Computed values

According to MS1, HfZr<sub>3</sub>CN<sub>3</sub> (space group Pmm2, #25) has a cell volume per atom of 12.2 Å³/atom. According to PBEsol, Zr<sub>3</sub>AgZn<sub>2</sub> (space group P4/mmm, #123) (-1.6% (001) biaxial strain) has a cell volume per atom of 18.4 Å³/atom. According to PET-OMat-S (machine-learned potential), Rh<sub>3</sub>Ir (space group Pm-3m, #221) has a cell volume per atom of 14.1 Å³/atom. According to PBEsol, Ga<sub>2</sub>B<sub>4</sub>As<sub>3</sub>N<sub>3</sub> (space group P3m1, #156) has a cell volume per atom of 11.1 Å³/atom. At the MACE-MPA-0 (machine-learned potential) level, Nb<sub>2</sub>VWAl<sub>2</sub> (space group C2/m, #12) shows a cell volume per atom of 16.3 Å³/atom. At the r2SCAN level, 4H-SiC (space group P6<sub>3</sub>mc, #186) (at 10 gigapascals) shows a cell volume per atom of 9.9 Å³/atom. In experiments on SiC (51-layer polytype, R3m) at ambient pressure, the volume is 10.34 Å³/atom (diffraction). According to PBEsol, Al4AsSb3 (space group Amm2) (at 2 GPa) has a cell volume per atom of 26.8 Å³/atom. According to SevenNet-l3i5+D3(BJ) (machine-learned potential), K<sub>2</sub>FeGeTe<sub>4</sub> (space group I-42m, #121) ([001] axis strained uniaxially by -1%) has a cell volume per atom of 30.5 Å³/atom. At the revTPSS level, MgTi<sub>2</sub>Rh (space group P4mm, #99) (at 6 gigapascals) shows a cell volume per atom of 15.5 Å³/atom. At the PBEsol level, NaLi2P (space group R3m) shows a cell volume per atom of 19.1 Å³/atom. At the LDA level, ordered Mg<sub>0.5</sub>Cd<sub>0.25</sub>Hg<sub>0.25</sub>S<sub>0.5</sub>Se<sub>0.5</sub> (space group Pmm2, #25) shows a cell volume per atom of 24.8 Å³/atom. According to HSE06, CuAuGaBO<sub>4</sub> (space group I-4, #82) has a cell volume per atom of 10.6 Å³/atom. At the PET-OMAD-S (machine-learned potential) level, Au<sub>3</sub>VTe<sub>4</sub> (space group P-43m, #215) shows a cell volume per atom of 30.1 Å³/atom. According to r2SCAN, Ti<sub>3</sub>GaB<sub>4</sub> (space group Pmmm, #47) has a cell volume per atom of 10.2 Å³/atom. At the vdW-DF-C09 level, In (space group R-3m, #166) shows a cell volume per atom of 26.5 Å³/atom. As measured, In (I4/mmm) has a volume of 26.14 Å³/atom (diffraction). According to r2SCAN, MnCr3Al2B4 (space group Cm) has a cell volume per atom of 9.2 Å³/atom.